First-principles data

When wurtzite InP (space group P63mc) (-1.5% biaxial strain in the (10-10) plane) is calculated with GFN1-xTB (tight binding), the atomic volume is 26.3 Å³/atom. As measured, unstrained InP (F-43m) has a volume of 25.27 Å³/atom (diffraction). We ran PET-MAD-S 1.6 (machine-learned potential) on tetragonal YLuV2Se8 (space group I-4) (+0.75% isotropic strain within the (001) plane) (remark: without LO-TO splitting) and found that its highest Γ-point phonon frequency is 339 cm-1. When tetragonal YCo2P2 (space group I4/mmm) is calculated with SevenNet-l3i5 (machine-learned potential), the softest optical mode frequency at q = 0 (negative if unstable) is 150.5 cm-1. We ran HSE06 on MgIrZn2 (space group I-4m2) and found that its theoretical E_gap is 0.00 eV. We ran HISS on orthorhombic In3Ga2P3As2 (space group Imm2) (+2% isotropic strain within the (001) plane) and found that its theoretical minimum vertical band gap is 1.533 eV, its total energy per atom referenced to zero strain is 6.862 meV per atom and its average in-plane normal stress (+ tensile, − compressive) is 2.233 GPa. When orthorhombic SnClI (space group Pnma) is calculated with r2SCAN+rVV10, the atomic volume is 31.6 Å³/atom. We ran r2SCAN on monoclinic Ag3In2GaO6 (space group C2/m) and found that its mean nearest-neighbour (NN) distance of indium for a coordination number of 6 is 2.177 Å and its mean nearest-neighbour (NN) distance of gallium for a coordination number of 6 is 2.014 Å. We ran HSE06 on monoclinic Be2Zn4S2TeSe3 (space group C2) (remark: doubtful: it includes the strain energy of another functional's geometry) and found that its E_mix (ref. BeZn2SSe2 and BeZn2STe2, both Imm2) is 9.161 meV per atom.